DFT results

When F2 O1 in Aea2 is calculated with r2SCAN+rVV10, the K0 is 9 GPa.
We ran a search for surface states (r2SCAN) on Ca2 O8 Sn3 in C2/m and found that its calculated extent of unoccupied surface states into the band gap is 0.00 eV, its calculated energy by which filled surface states extend into the bandgap is 0.07 eV and its calculated combined extension of occupied and unoccupied surface states into the gap is 0.07 eV.
When 1T-ZrS₂(0001) in P3̄m1 is calculated with r2SCAN+D4, the valence band maximum below the vacuum level is 6.8 eV. In the lab, ZrS2 (P-3m1) shows an ionisation energy of 6.9 eV (single crystal, (001) face, photoemission threshold).
We ran r2SCAN on Na at infinite dilution in FeB-type HfSi in Pnma and found that its ΔH_sol(Na on Hf site) is 1.36 eV, its solution energy of Na on the Hf site at saturation is 1.50 eV, its relaxation volume of Na on the Hf site is 4.3 Å3 and its Na_Hf–vacancy binding energy is 0.19 eV.
When Cu2 Ge2 Y1(103) in I4/mmm is calculated with the study of adsorption in HSE06 (starting from r2SCAN's structures), the H adsorption energy (HSE06) is -0.258 eV.
When Fe3 Hf2 Tc1 in P6₃/mmc is calculated with r2SCAN, the V/N is 15 Å^3/atom.
When the (0001) surface of Rh2B in R3m is calculated with r2SCAN, the γ_surf is 1.8 J m-2.
When Cl4 Ga1 Na1(120) in P2₁2₁2₁ is calculated with r2SCAN+rVV10, the γ_surf is 0.2 J m-2.
When Cd2 Cu1 In1 S4 in Cm is calculated with the study of doping limits (r2SCAN, against HSE06's band edges), the n-type pinning energy below the CBM is -0.11 eV, the p-type doping limit above the VBM is 0.44 eV and the doping limit (lesser of n-type and p-type) is -0.11 eV.
We ran r2SCAN on rock-salt YN and found that its ρ_calc is 5.83 g/cm^3, its energy relative to the most stable decomposition products is -334 meV atom⁻¹ and its E_coh is 6.41 eV per atom. Measurements on YN (Fm-3m) find a density of 5.89 g/cm³ (X-ray density) and a cohesive energy of 1197 kJ/mol (heats of formation).
When Te2 Tl2 Y5 in Cmce is calculated with r2SCAN+rVV10, the ΔEf is -1.0 eV per atom.
When Be1 Cd4 Te5 in I4̄ is calculated with HSE06 with spin-orbit coupling, the linear spin-splitting coefficient at the conduction band minimum (HSE06) is 0.02 eV Å, the Rashba character of the spin texture around the conduction band minimum in HSE06 is 0.00 %, the HSE06 VBM valley splitting is 0.000 meV and the HSE06+SOC band gap indirectness (E_dir − Eg) is 0.00 eV.
We ran r2SCAN+rVV10 on chalcopyrite CuAlSe₂ and found that its V/N is 21 Å^3/atom. When it is measured, the volume is 21.54 Å³/atom (diffraction).
We ran r2SCAN on Fe7 Mn6(011̄2) in R3̄m and found that its γ_surf is 2.0 J m-2.
We ran G₀W₀@r2SCAN on Al4 Ga1 Sb5 in Imm2 and found that its calculated QP gap at the G0W0 level is 1.78 eV. In experiments on Al0.8Ga0.2Sb (alloy, F-43m), the band gap is 1.49 eV (300 K, cast ingot, p-type 8.6e17 to 2.8e18 cm-3, optical).
When Ca1 Rh6 Sb3 Si1 in P6̄m2 is calculated with r2SCAN, the ΔEf is -0.7 eV per atom.
We ran r2SCAN on Zr2NbC3 in P-3m1 and found that its ρ_calc is 6.95 g/cm^3, its energy relative to the most stable decomposition products is 4 meV atom⁻¹, its E_coh is 7.67 eV per atom and its D(EF) is 0.26 per eV per atom.
When orthorhombic CaSnO₃ is calculated with G₀W₀@r2SCAN, before the exciton, the calculated G₀W₀ quasiparticle gap (excitonic effects neglected) is 4.78 eV.
When BaAg2SnS4 in I-42m is calculated with r2SCAN+rVV10, the ΔEf is -0.9 eV per atom.
When As3 Y4 in R3̄m is calculated with r2SCAN+rVV10, the ρ_calc is 5.19 g/cm^3, the energy relative to the most stable decomposition products is 55 meV atom⁻¹, the E_coh is 5.31 eV per atom and the D(EF) is 0.38 per eV per atom.
When Y7IrPd40Sn8 in I4/mmm is calculated with r2SCAN, the net spin moment is 0.0 Bohr magnetons per atom.
We ran r2SCAN on Ba5 Sb3(0001) in P6₃/mcm (remark: may be polar) and found that its γ_surf is 0.5 J m-2.
We ran r2SCANh on O16 Rh1 Sn7 in R3̄ and found that its V/N is 11 Å^3/atom.
When Bi1 Li1 in P4/mmm is calculated with r2SCAN+rVV10, the ρ_calc is 7.63 g/cm^3, the energy relative to the most stable decomposition products is 11 meV atom⁻¹, the E_coh is 2.49 eV per atom and the D(EF) is 0.31 per eV per atom. In the lab, it shows a density of 7.43 g/cm³ (tetragonal, X-ray).
We ran r2SCAN on Ir1 O12 Sc6(0001) in R3̄ and found that its γ_surf is 0.9 J m-2.
When Ni2 Pr1 Si2(103) in I4/mmm (no spin) is calculated with r2SCAN, the electron work function is 3.8 eV.
We ran r2SCAN+rVV10 on Cd1 Pt2 Sb1(010) in Pbcm and found that its γ_surf is 1.1 J m-2.
When Ba2 H1 Sb1(001) in P4/nmm is calculated with band alignment in G0W0 (on r2SCAN's bands), the quasiparticle ionisation energy (IE) from G_0W_0 is 3.25 eV, the electron affinity from one-shot GW is 1.76 eV, the G0W0 hole injection barrier from InP at the lowest-energy surface is -2.73 eV, the G0W0 limiting barrier height from InP is -2.73 eV and the G0W0 conduction band offset relative to InP for the most stable surface is 2.78 eV.
We ran r2SCAN on O3 Y1 Zr1 in C2 and found that its shear modulus μ is 81 GPa and its elastic modulus (E) is 209 GPa.
We ran r2SCAN on a chlorine interstitial defect in C3 Ta2 V2 in C2/m and found that its binding energy Eb of one inserted Cl atom is -2.47 eV, its ΔV on adding one Cl atom is 16.2 Å3 and its net cell magnetic moment change ΔM for one added Cl atom is 0.00 μB.
We ran r2SCAN on Ge1 Ru1 Ti1(110) in Ima2 and found that its γ_surf is 2.1 J m-2.
We ran r2SCAN on As1 Re1 Ta1 in Pnma and found that its net spin moment is 0.0 Bohr magnetons per atom.